Crystal & measured & Theory & Atomic volume [Å3/atom] \\
\hline
chalcopyrite CuS₂Tl & volume 21.87 Å³/atom (diffraction) & r2SCAN+rVV10 & 21.9 \\